[r2SCAN] α-quartz SiO2 (P3221) (remark: without LO-TO splitting): ω_max(Γ) = 1164 1/cm [experiment: highest zone-centre phonon 1157 cm⁻¹ (1.5 K, infrared reflectivity fit)]
[r2SCAN+rVV10] HfTe₂ (No. 164): volume = 30.8 Å³ per atom
[LDA] SrYCoO4 (Cmcm), Amm2 order with 78% unlike pairs: net magnetic moment μ = 0.13 μB per atom
[PBEsol] Cl₂Mn (No. 164), on the lattice of TiCl2: net magnetic moment μ = 1.67 μB per atom
[rev-vdW-DF2] H₁₂N₆NiO₄ (No. 12), +3.6% uniaxial strain along [010] (remark: doubtful): hole effective mass (harmonic mean over directions) = 4.803 m_e
[r2SCAN] SnSi3C2Ge2 (Pm), +2.4% shear strain between [001] and [010]: energy relative to the unstrained structure = 1.910 meV atom⁻¹, shear stress = 1.608 GPa
[PBE] cubic CdS (No. 216), at 2 GPa: CBM effective mass = 0.12 m_e [experiment: CdS (P63mc) at ambient pressure: electron mass 0.21 m_e (average weighted mass)]
[rVV10] Ru₃TaTi₂ (No. 123) (remark: doubtful): DOS near EF (about ±0.2 eV) = 0.559 states/eV per atom
[rev-vdW-DF2] O₂V(R), +2.4% biaxial strain in the (001) plane, other dimensions held: theoretical electronic band gap = 0.00 eV [experiment: unstrained VO2 (monoclinic): band gap 0.7 eV (semiconducting phase below 68 C)]
[PBEsol+SOC] Mo₃Os (No. 223), on the lattice of Nb3Os: DOS near EF (about ±0.2 eV) = 1.228 states/eV per atom
[EAM (force field)] TiTaAl4 (F222): softest optical mode frequency at q = 0 (negative if unstable) = 47.23 1/cm
[PBEsol] cubic CaO₃Ti: theoretical lowest direct band-gap energy E_dir = 2.334 eV [experiment: CaO3Ti (orthorhombic perovskite, Pnma): smallest direct gap 3.5 eV (Gamma-Gamma, approximate)]